Computed values

According to LDA, Ca$_{2}$ZrTiO$_{6}$ [No. 87] has a calculated density of 4.473 g/cm³, a mean distance to the closest neighbouring atom of 2.039 angstrom, a cell parameter a of 5.431 angstrom, a unit-cell edge length c of 7.936 angstrom and an average nearest-neighbor distance around Ca (CN = 8) of 2.563 angstrom.
At the GGA-PBEsol level, a 2D form of Ga$_{2}$SeS shows a calculated E$_{gap}$ of 2.28 eV.
At the PBE+D3(BJ) level, HfTiS$_{2}$Se$_{2}$ [No. 6] shows a cell parameter a of 5.818 angstrom, a cell length b of 3.549 angstrom, a unit-cell edge length c of 6.145 angstrom, a calculated density of 5.868 g/cm³, a mean distance to the closest neighbouring atom of 2.494 angstrom and an angle β between the conventional lattice vectors a and c of 90.07 deg.
According to MACE-MPA-0 (machine-learned potential), TiNbGe$_{2}$Si$_{2}$ [No. 5] has a volume of 15.3 A^3/atom.
According to optB88-vdW, BaPbTi$_{2}$O$_{6}$ [No. 160] has a volume of 12.9 A^3/atom.
At the PET-OMat-S+D3(BJ) (machine-learned potential) level, the (110) surface of zinc-blende CdTe [F-43m] (9.3 Å film) shows a surface formation energy of 0.35 J/m².
At the MACE-MPA-0 (machine-learned potential) level, Lu$_{2}$TaNbO$_{8}$ [No. 3] shows a volume of 12.1 A^3/atom.
According to GGA-PBEsol, the (1 1 0) surface plane of InGaN$_{2}$ [No. 122] (slab thickness = 6.8 Å) (remark: doubtful: it includes the strain energy of another functional's geometry) has a surface formation energy of 1.63 J/m².
At the PET-OMat-S (machine-learned potential) level, a substitutional Pb atom (Pb$_{\mathrm{Nb}}$) in body-centered cubic niobium (1/32 substitution) shows a substitution energy of 0.59 eV.
According to SCAN, tungsten [No. 229] has a density of states within about 0.4 eV of the Fermi energy of 0.431 states/eV per atom, an isotropically averaged Drude plasma energy of 8.078 eV and a ρ$_{0λ}$ averaged over transport directions of 8.031 10⁻¹⁶ Ω m². Measurements on it find a plasma energy of 6.4 eV. Measurements on W (Im-3m) find a product of resistivity and mean free path of 10.1 10⁻¹⁶ Ω m² (film, by Fuchs' model, Fuchs-Sondheimer fit of resistivity against thickness).
According to SCAN, HfSnSe$_{2}$Te$_{2}$ [No. 6] has a density of states within about 0.2 eV of the Fermi energy of 0.245 states/eV per atom.
According to PET-OMat-S+D3(BJ) (machine-learned potential), a neutral Br-on-As antisite in Sr3AsBr3 [Pm-3m] (28-atom cell, from the pure elements) has a formation enthalpy of 0.40 eV.